1. Sr5FeMo4O15 in P1: r2SCAN+U net magnetization 0.00 μB/atom
2. Eu2GeO5 in C2/c: r2SCAN net magnetization 0.00 μB/atom
3. GdCuS2 in P2_1/c: r2SCAN net magnetization 0.00 μB/atom
4. PaPu2ZrN4 in P2/m: r2SCAN net magnetization 0.00 μB/atom
5. LiCr2TiSe6 in P-3m1: r2SCAN+rVV10 net magnetization 0.00 μB/atom
6. BaCe2CoN4 in Cmcm: r2SCAN net magnetization 0.00 μB/atom
7. CrNi3Pt4 in I4/mmm: r2SCAN net magnetization 0.03 μB/atom
8. C12H16CuN2O8 in P-1: r2SCAN+rVV10 net magnetization 0.03 μB/atom
9. RbCu2UBr8 in P-1: r2SCAN+U net magnetization 0.08 μB/atom
10. ordered Na0.5Li1.5PaTe3 in C2/m: r2SCAN+rVV10 net magnetization 0.00 μB/atom
11. Ti6FeZn in I4/mmm: r2SCAN net magnetization 0.07 μB/atom
12. HfTi2Ag in P4/mmm: r2SCAN net magnetization 0.00 μB/atom
13. stannite Cu2MnSnSe4 in I-42m: r2SCAN net magnetization 0.00 μB/atom
14. Pa2AgAl3 in P6_3/mmc: r2SCAN net magnetization 0.00 μB/atom
15. K2NpHfO6 in Fm-3m: r2SCAN net magnetization 0.00 μB/atom
16. ScFeGe in P4/nmm: r2SCAN net magnetization 0.00 μB/atom
17. GdRu2Si2 in I4/mmm: r2SCAN net magnetization 1.44 μB/atom; vs measured: saturation moment per atom = 1.4 μB (ThCr2Si2-type tetragonal, forced ferromagnetic, single crystal, 5 K, magnetization)
18. Zr2V4Zn3C3 in C2/c: r2SCAN net magnetization 0.08 μB/atom
19. Ca8Ga2Al in C2/m: r2SCAN net magnetization 0.07 μB/atom
20. Na6InCl8 in Fm-3m: r2SCAN net magnetization 0.00 μB/atom
21. Li4Cu3FeO8 in R-3m: r2SCAN+U net magnetization 0.00 μB/atom
22. VNiGa in P63/mmc: r2SCAN net magnetization 0.00 μB/atom
23. Mn4Co8Ga3Si in R-3m: r2SCAN net magnetization 1.11 μB/atom
24. Co2PdPt3 in P4/mmm: r2SCAN net magnetization 0.94 μB/atom
25. EuPb in P4/mmm: r2SCAN net magnetization 0.00 μB/atom
26. TlMnVBr6 in C2: r2SCAN+U+rVV10 net magnetization 0.78 μB/atom
27. K2EuF6 in Immm: r2SCAN net magnetization 0.56 μB/atom
28. C20H16CoN6O10 in P-1: r2SCAN+rVV10 net magnetization 0.06 μB/atom
29. K3PaV2Se6 in C2/m: r2SCAN+rVV10 net magnetization 0.00 μB/atom
30. Sc5Si2Sb in I4/mcm: r2SCAN net magnetization 0.28 μB/atom
31. Ca11Mn2N10 in Cm: r2SCAN net magnetization 0.09 μB/atom
32. NaGdO2 in I41/amd: r2SCAN net magnetization 0.00 μB/atom